Calculated properties

| Compound | Space group | Theory | Result | lab value |
|---|---|---|---|---|
| Mn2YbSb2 | P-3m1 | DFT (r2SCAN) | total magnetic moment per atom 0.0 μ_B/atom | - |
| Si(BO3)Cl | P-3 | hybrid DFT (HSE06) | calculated min. direct gap 7.66 eV | - |
| CdYCsSe3 | Cmcm | hybrid DFT (HSE06) | calculated band gap 3.1 eV | optical gap = 2.54 eV (for light along the 11.1 Å axis, at an unstated temperature, by optical absorption, on a single crystal) |
| W3Fe2O12 | Pm | r2SCAN+U | total magnetic moment per atom 0.0 μ_B/atom | - |